* Mg2Mo3O8 (R3m): DFT-r2SCAN formation energy -2.3 eV per atom
* CdSb2Zn (#19), temperature: 300, bands: hse06, carriers: electrons, doping: 19: phonons at Γ and the response to a field (r²SCAN+rVV10) static permittivity, as AMSET was given it 29.4, polar phonon's effective energy 12 meV
* β-thorium disilicide: DFT-r2SCAN formation energy -0.6 eV per atom; vs observed: formation enthalpy -174.1 kJ/mol (hexagonal, 298 K)
* AgCaO4V (#62): DFT-r2SCAN volume 14 Å³ per atom; vs observed: volume 13.83 Å³/atom (diffraction)
* MgTa9MoGa (P3c1): DFT-r2SCAN shear modulus 76 GPa, Young's modulus 200 GPa
* Au2MgO4 (#15): DFT-r2SCAN magnetic moment 0.0 μB per atom
* ZrRuRhGa (F-43m), gap: HSE06, wavelength: 365, period: 100, width: 30, height: 150: r²SCAN, with independent particles film's refractive index n at 365 nm 4.09, film's extinction coefficient k at 365 nm 2.75
* α-cesium monoantimonide(101) slab: DFT-r2SCAN surface energy 0.1 J/m²
* Y2InGa3O9 (P63cm): DFT-r2SCAN volume 12 Å³ per atom
* CSn2Ti6 (#164): DFT-r2SCAN (remark: the magnetic order is undecided) largest atomic moment 0.28 μB, magnetisation 0.00 T, size of the spin polarisation at Fermi level 0.00 %, lead of parallel spins over the best other order -3.6 meV per magnetic atom
* B8CrOs3 (#194): DFT-r2SCAN magnetic moment 0.0 μB per atom
* Lu2SbTe (#166): r²SCAN+rVV10 formation energy -1.3 eV per atom